DFT results

Compound	Symmetry	System	Method	Remark	Result	experimental value
chalcopyrite ZnGeAs2	-	(110) biaxial strain, ε_∥ = +3.6%, ε_⊥ = 0	PBEsol	-	softest optical mode frequency at q = 0 (negative if unstable) 72.10 cm-1	-
LaMn2Ga2	I4/mmm, tetragonal	-	PBEsol	not the ground state; without LO-TO splitting	highest phonon wavenumber at q = 0 (without LO–TO splitting) 246 cm-1	-
Mg2B	P-3m1, trigonal	-	r2SCAN+SOC	-	formation energy from the elements -0.1 eV/atom	-
BaSrH3I	C2/m, monoclinic	at the lattice parameters of BaSrH3Br	PBEsol	without LO-TO splitting	highest phonon wavenumber at q = 0 (without LO–TO splitting) 1004 cm-1	-
WIrCu	P4/nmm	-	PET-OMat-S (machine-learned potential)	-	G_Hill 87.50 GPa; aggregate Young's modulus Y (VRH) 232.2 GPa; second-order elastic constant C11 389.6 GPa; second-order elastic constant C12 117.9 GPa; second-order elastic constant C13 185.9 GPa; second-order elastic constant C33 263.7 GPa	-
Cr3Si-type Nb3Pt	-	-	r2SCAN	-	average volume per atom 17 Å^3/atom	volume = 17.13 Å³/atom (diffraction)
L12 Pt3Ag	Pm-3m	-	MACE-MPA-0 (machine-learned potential)	-	softest optical mode frequency at q = 0 (negative if unstable) 101.1 cm-1	-
2H-NbSe2	-	-	LDA	without LO-TO splitting	highest phonon wavenumber at q = 0 (without LO–TO splitting) 304 cm-1	-
chalcopyrite MgSiP2	-	-	r2SCAN	-	G_Hill 38.43 GPa; aggregate Young's modulus Y (VRH) 99.37 GPa; second-order elastic constant C11 130.7 GPa; second-order elastic constant C12 54.82 GPa; second-order elastic constant C13 66.87 GPa; second-order elastic constant C33 89.99 GPa	-
TiAuZnIn	F-43m, cubic	-	LDA	-	calculated electronic band gap 0.0 eV	-
Sc2H2IBr3	P3m1, trigonal	-	HSE06+D3	-	average volume per atom 21 Å^3/atom	-
KNa2AuSe2	Pnnm, orthorhombic	-	SevenNet-l3i5 (machine-learned potential)	-	formation energy from the elements -0.9 eV/atom	-
WRuNi2	Cmmm	-	HSE06	-	calculated electronic band gap 0.0 eV	-
La2RuSe	P4/mmm, tetragonal	-	HSE06	-	calculated electronic band gap 0.0 eV	-
AlFBrI	R3m, rhombohedral	-	SevenNet-l3i5+D3(BJ) (machine-learned potential)	without LO-TO splitting	highest phonon wavenumber at q = 0 (without LO–TO splitting) 360 cm-1	-
WHf2O6	C2, monoclinic	-	PBEsol	-	calculated density 5.240 g cm⁻³; mean nearest-neighbour distance 1.893 angstrom; a 10.62 angstrom; length of lattice vector b 5.381 angstrom; c-axis length 7.063 angstrom; β (conventional cell) 90.28 °	-